First-principles data

DFT-r2SCAN run on Ru₅Ir [No. 155], -2% [112̄0] uniaxial strain finished: calculated bandgap = 0.00 eV
HSE06@PBE run on ilmenite ZnSnO₃ finished: calculated bandgap = 3.24 eV; vs measured: optical gap 3.7 eV (at an unstated temperature, by optical absorption)
DFT-PBEsol run on InGaN₂ [No. 156], biaxially strained by +2% in the (101̄0) plane (remark: doubtful: the gap is so narrow that the bands may be crossed or inverted) finished: calculated bandgap = 0.08 eV; vs measured: In0.5Ga0.5N (alloy, wurtzite, P63mc): band gap 1.75 eV (film, 295 K, optical absorption)
PBE+D4 run on Na6O2BrI [P4/mmm], +1% biaxial strain in the (100) plane finished: calculated bandgap = 1.85 eV
HSE06@PBE run on wurtzite AlP [No. 186] finished: calculated bandgap = 2.69 eV; vs measured: AlP (zincblende, F-43m): band gap 2.45 eV (298 K, indirect)
r²SCAN0 run on ZrPtSe₄ [No. 10], applied [001]–[010] shear of +3.38% finished: calculated bandgap = 0.00 eV
DFT-HSE06 run on CsLaZr₂O₆ [No. 38], -3% [010] uniaxial strain (remark: doubtful: the step to a band edge, which was taken from another method's bands, may not hold here) finished: calculated bandgap = 4.67 eV
SCAN run on AgSb2Au [Cmmm] finished: calculated bandgap = 0.00 eV
DFT-r2SCAN run on PdAuAgBi [No. 166], at 10 gigapascals finished: calculated bandgap = 0.00 eV
DFT-PBEsol run on W₃Ge₂Si₄ [No. 139], biaxially strained by +2.25% in the (001) plane finished: calculated bandgap = 0.00 eV
PBE+rVV10L run on WMoSe₂Te₂ [No. 156] finished: calculated bandgap = 0.59 eV
PBE+SOC run on cubic NaTaO₃, +1.5% [001] uniaxial strain finished: calculated bandgap = 2.05 eV; vs measured: unstrained NaTaO3 (perovskite, Pnma): band gap 4.0 eV (powder, solid-state synthesis at 850 °C)
WC run on MgZnO₂ [No. 123], biaxially strained by -0.75% in the (001) plane finished: calculated bandgap = 1.60 eV; vs measured: Mg0.5Zn0.5O (alloy): band gap 4.5 eV (film, metastable solid solution)
PBE0@PBE run on In2GaAlN4 [Cm] finished: calculated bandgap = 2.34 eV
DFT-r2SCAN run on VAl₂ [No. 139] (remark: not the ground state) finished: calculated bandgap = 0.00 eV
HSE06@PBE run on In₂SeS [No. 31] finished: calculated bandgap = 1.13 eV
PBE0@PBE run on MgZrO3 [Pm-3m] finished: calculated bandgap = 2.84 eV
HSE06@PBE run on SnO [No. 31], biaxially strained by -1.2% in the (010) plane finished: calculated bandgap = 2.20 eV; vs measured: unstrained SnO (P4/nmm): band gap 0.7 eV
DFT-PBEsol run on Au₄InSn [No. 146] finished: calculated bandgap = 0.00 eV
HSEsol run on K2CrO4 [Cmcm] finished: calculated bandgap = 4.54 eV
DFT-r2SCAN run on cubic BaTiO₃, biaxially strained by -0.75% in the (001) plane finished: calculated bandgap = 2.13 eV; vs measured: unstrained BaTiO3 (Pm-3m): band gap 3.41 eV (thermal gap from high-temperature equilibrium conductivity (above 600 C), conductivity minimum vs PO2)
DFT-r2SCAN run on La₂ScInO₆ [No. 123] finished: calculated bandgap = 2.85 eV
DFT-r2SCAN run on HfPb [No. 221] finished: calculated bandgap = 0.00 eV
DFT-PBEsol run on anatase TiO₂ [No. 141], at 8 gigapascals finished: calculated bandgap = 1.95 eV; vs measured: TiO2 (anatase, I41/amd) at ambient pressure: band gap 3.2 eV (bulk)